Simulation summary

Crystal, Space group, Case, Functional, Remark, Result, experimental value
"Pca2₁ Hf0.5Zr0.5O2 with 12.5% Nd on cation sites, compensated by vacancies on 3.12% of O sites", -, "zero external stress, random alloy modelled by one Hf14Zr14Nd4O62 SQS", HSE, not checked against measurements, lattice constant a 5.297 Å; lattice constant b 5.106 Å; lattice constant c 5.161 Å, -
"Be/O co-substituted B1-Al0.67Sc0.33N (Be on 4.17% of cation sites, O on 4.17% of anion sites)", -, "zero external stress, random alloy modelled by one Al30Sc16Be2N46O2 SQS", r²SCAN, not checked against measurements, lattice constant a 4.219 Å, -
LaAlO3 perovskite, -, "biaxially strained (001) film, ε = -3%, space group I4/mcm, pseudo-cubic frame with a ≤ b", r²SCAN+rVV10, not checked against measurements, lattice constant a 3.667 Å; lattice constant b 3.667 Å; lattice constant c 3.884 Å; volume per formula unit 52.24 Å³; mean bond angle at the anions that join octahedra 171.3 degrees, -
"Pca2₁ Hf0.5Zr0.5O2 with 3.12% Ba on cation sites, compensated by vacancies on 1.56% of O sites", -, "(001) film, in-plane biaxial strain 0%, a single quasi-random Zr16Hf15BaO63 configuration", LDA, not checked against measurements, lattice constant a 5.217 Å; lattice constant b 4.999 Å; lattice constant c 5.040 Å, -
"La-doped layered hexagonal Al0.75Sc0.25N (4.17% of cation sites, layers held flat)", -, "zero external stress, random alloy modelled by one Al34Sc12La2N48 SQS", r²SCAN+rVV10, not checked against measurements, lattice constant a 3.442 Å; lattice constant c 4.324 Å, -
"La-doped layered hexagonal Al0.67Sc0.33N (16.7% of cation sites, layers held flat)", -, "zero external stress, random alloy modelled by one Al24Sc16La8N48 SQS", LDA, not checked against measurements, lattice constant a 3.592 Å; lattice constant c 4.422 Å, -
perovskite SrTiO3 with 1 Cd for Sr in 8 formula units, -, "stress-free, space group C2, pseudocubic axes a ≤ b ≤ c", r²SCAN+rVV10, not checked against measurements, lattice constant a 3.885 Å; lattice constant b 3.885 Å; lattice constant c 3.885 Å; volume per formula unit 58.62 Å³; mean bond angle at the anions that join octahedra 165.7 degrees, -
Hf-doped wurtzite Al0.75Sc0.25N with Hf on 6.25% of cation sites and charge-compensating vacancies on 2.08% of cation sites, -, "(0001) film, in-plane biaxial strain +1%, a single quasi-random Al32Sc12Hf3N48 configuration", r²SCAN+rVV10, not checked against measurements, lattice constant a 3.306 Å; lattice constant c 4.866 Å, -
Ca-Hf co-doped wurtzite Al0.75Sc0.25N with 4.17% Ca and 4.17% Hf on the cation sites, -, "zero external stress, random alloy modelled by one Al32Sc12Hf2Ca2N48 SQS", r²SCAN, not checked against measurements, lattice constant a 3.274 Å; lattice constant c 5.037 Å, -
PtLuSi, "Pnma, no. 62", lattice constants ordered as b < a < c, r²SCAN, -, lattice constant a 6.829 Å; lattice constant b 4.218 Å; lattice constant c 7.379 Å, -
"Pca2₁ HfO2 with 6.25% Nd on cation sites, compensated by vacancies on 1.56% of O sites", -, "(001) film, in-plane biaxial strain -2%, a single quasi-random Hf30Nd2O63 configuration", LDA, not checked against measurements, lattice constant a 5.102 Å; lattice constant b 4.900 Å; lattice constant c 5.109 Å, -
zinc blende AlN with Ca on 8.33% of the cation sites and V on 4.17% of the cation sites, -, "stress-free, one quasi-random Al42Ca4V2N48 cell", r²SCAN+rVV10, not checked against measurements, lattice constant a 4.440 Å, -
polar orthorhombic (Pca21) ZrO2 with La on 6.25% of the cation sites and W on 3.12% of the cation sites, -, "stress-free, one quasi-random Zr29La2WO64 cell", r²SCAN+rVV10, not checked against measurements, lattice constant a 5.300 Å; lattice constant b 5.102 Å; lattice constant c 5.119 Å, -
rutile-type TiO2 with 1 Hf substituted for Ti per 8 formula units, -, "(101) epilayer on RuO2 with no strain relaxation, P-1 structure, axes of the rutile prototype", r²SCAN+rVV10, not checked against measurements; for one orientation of the dopants, lattice constant a 4.626 Å; lattice constant b 4.466 Å; lattice constant c 3.001 Å; volume per formula unit 30.99 Å³; largest deviation of a cell angle from 90° 1.7 degrees, -
rutile polymorph of TiO2, -, "stress-free, space group P42/mnm, the ideal rutile cell's axes a ≤ b", r²SCAN+rVV10, -, lattice constant a 4.584 Å; lattice constant b 4.584 Å; lattice constant c 2.951 Å; volume per formula unit 31.00 Å³, -
"Be,O-codoped wurtzite Al0.75Sc0.25N with 8.33% of the cation sites occupied by Be and 8.33% of the anion sites by O", -, "zero external stress, random alloy modelled by one Al32Sc12Be4N44O4 SQS", HSE, not checked against measurements, lattice constant a 3.220 Å; lattice constant c 4.948 Å, -
noncentrosymmetric orthorhombic Pca2₁ polymorph of HfO2, -, "(011) growth plane, 0% biaxial strain", r²SCAN+rVV10, not checked against measurements, lattice constant a 5.231 Å; lattice constant b 5.018 Å; lattice constant c 5.044 Å, -
perovskite SrTiO3 with 1 Ti replaced by Si in a supercell of 8 formula units, -, "SG R-3, σij = 0, pseudocubic a ≤ b ≤ c", GGA-PBEsol, not checked against measurements, lattice constant a 3.861 Å; lattice constant b 3.861 Å; lattice constant c 3.861 Å; volume per formula unit 57.57 Å³; mean bond angle at the anions that join octahedra 173.1 degrees; largest deviation of a cell angle from 90° 0.1 degrees, -
layered hexagonal (held flat) Al0.83Sc0.17N with O on 12.5% of anion sites and compensating vacancies on 4.17% of cation sites, -, "zero external stress, random alloy modelled by one Al38Sc8N42O6 SQS", r²SCAN, not checked against measurements, lattice constant a 3.364 Å; lattice constant c 4.202 Å, -
In-doped wurtzite GaN with In on 8.33% of cation sites, -, "zero external stress, random alloy modelled by one Ga44In4N48 SQS", LDA, not checked against measurements, lattice constant a 3.182 Å; lattice constant c 5.183 Å, -
Sc-doped wurtzite AlN with Sc on 25% of cation sites, -, "(0001) film, in-plane biaxial strain -1%, a single quasi-random Al36Sc12N48 configuration", r²SCAN, not checked against measurements, lattice constant a 3.191 Å; lattice constant c 5.059 Å, -
wurtzite Zn0.67Mg0.33O with Li on 4.17% of the cation sites and compensating vacancies on 2.08% of the O sites, -, "stress-free, one quasi-random Zn30Mg16Li2O47 cell", r²SCAN, not checked against measurements, lattice constant a 3.255 Å; lattice constant c 5.163 Å, -
zinc blende AlN with Gd on 41.7% of the cation sites, -, "stress-free, one quasi-random Al28Gd20N48 cell", LDA, not checked against measurements, lattice constant a 4.695 Å, -
"Y-substituted BaTiO3 perovskite (2 Y replacing Ba, 1 Ba vacancy, 8-f.u. cell)", -, "stress-free P4mm structure, most stable ordering found, pseudocubic frame with a ≤ b ≤ c", r²SCAN+rVV10, not checked against measurements; functionals give different forms of the perovskite cell, lattice constant a 3.860 Å; lattice constant b 3.860 Å; lattice constant c 4.229 Å; volume per formula unit 63.02 Å³; mean bond angle at the anions that join octahedra 160.0 degrees, -
Y-doped wurtzite AlN with Y on 33.3% of cation sites, -, "(0001) film, in-plane biaxial strain 0%, a single quasi-random Al32Y16N48 configuration", r²SCAN, not checked against measurements, lattice constant a 3.350 Å; lattice constant c 5.182 Å, -
"Pca2₁ ZrO2 with 12.5% Sb on cation sites, compensated by vacancies on 3.12% of O sites", -, "zero external stress, random alloy modelled by one Zr28Sb4O62 SQS", GGA-PBEsol, not checked against measurements, lattice constant a 5.324 Å; lattice constant b 5.083 Å; lattice constant c 5.102 Å, -
RuLu, "Pm-3m, no. 221", -, r²SCAN, -, lattice constant a 3.312 Å, a = 3.329 Å (diffraction)
rock-salt AlN doped with 83.3 at.% Ga (cation basis), -, "zero external stress, random alloy modelled by one Ga40Al8N48 SQS", LDA, -, lattice constant a 4.156 Å, -
Sc-doped wurtzite AlN with Sc on 41.7% of cation sites, -, "(0001) film, in-plane biaxial strain +1%, a single quasi-random Al28Sc20N48 configuration", r²SCAN, not checked against measurements, lattice constant a 3.340 Å; lattice constant c 4.924 Å, -
"Pca2₁ Hf0.5Zr0.5O2 with 6.25% Sc on cation sites, compensated by vacancies on 1.56% of O sites", -, "(001) film, in-plane biaxial strain +2%, a single quasi-random Hf15Zr15Sc2O63 configuration", r²SCAN, not checked against measurements, lattice constant a 5.362 Å; lattice constant b 5.152 Å; lattice constant c 5.033 Å, -
rutile TiO2 with 2 La for Ti and 1 O vacancy in 8 formula units, -, "lowest arrangement found, (101) film clamped to the lattice of SnO2, space group P1, the ideal rutile cell's axes", r²SCAN+rVV10, not checked against measurements; the rutile cell is probably only metastable; the rutile cell is partly reconstructed; for one orientation of the dopants, lattice constant a 5.006 Å; lattice constant b 4.761 Å; lattice constant c 3.192 Å; volume per formula unit 37.00 Å³; largest deviation of a cell angle from 90° 11.1 degrees, -
zinc blende AlN with Mg on 25% of the cation sites and Hf on 25% of the cation sites, -, "stress-free, one quasi-random Al24Mg12Hf12N48 cell", r²SCAN+rVV10, not checked against measurements, lattice constant a 4.588 Å, -